Ta3MoSi4 (Pm, #6)
functional: PET-OMat-S (machine-learned potential)
cell volume per atom: 15.2 Å³ per atom

NbRhCoAg (Pmmm, #47)
functional: rev-vdW-DF2
remark: doubtful: it includes the strain energy of another functional's geometry
formation energy per atom: -0.02 eV per atom

LaLuAl2O6 (P4/mmm), at 2.5 GPa
functional: r²SCAN
a-axis length: 3.709 Å
c lattice constant: 7.413 Å
volumetric mass density: 7.553 g/cm³
average nearest-neighbour interatomic distance: 1.993 Å
shortest Lu–neighbor distance in the first coordination shell: 2.575 Å
longest Lu–neighbour distance in the first coordination sphere: 2.623 Å

ordered In0.75Ga0.25P0.25Sb0.75 (Pmm2, #25), +3.6% strain applied along the [001] axis
functional: r²SCAN+rVV10
remark: doubtful
elastic strain energy: 5.316 meV atom⁻¹

ordered CoGe0.5Si0.5 (Pmc2_1, #26), in the Pd2GeSi lattice
functional: PBEsol
remark: doubtful
density of states within about 0.2 eV of the Fermi energy: 0.870 states/eV per atom

ordered AlTa0.5Nb0.5O4 (Pnc2, #30)
functional: r²SCAN
formation energy per atom: -3.19 eV per atom

fluorite-type PtAl2 (Fm-3m)
functional: MACE-MPA-0 (machine-learned potential)
cell volume per atom: 17.4 Å³ per atom
expt.: volume 17.20 Å³/atom (diffraction)

antimony selenide (Sb2Se3) (C2/m, #12)
functional: PBE+D3
computed band gap: 0.18 eV
expt.: Sb2Se3 (phase not stated): band gap 1.2 eV (direct, approximate value)

Si5C (I-4m2, #119), -1% strain applied along the [001] axis
functional: PBEsol
density of states within about 0.2 eV of the Fermi energy: 0.063 states/eV per atom

InSb3Se3Te3 (Cm, #8)
functional: HSE03
computed band gap: 0.30 eV

Au4C2N3F3 (P-62m, #189)
functional: vdW-DF2
remark: doubtful
density of states within about 0.4 eV of the Fermi energy: 0.569 states/eV per atom

MgZn2In2O6 (R3m, #160), (0001) in-plane biaxial strain of +1.6%
functional: TPSS
electron band mass: 0.19 m_e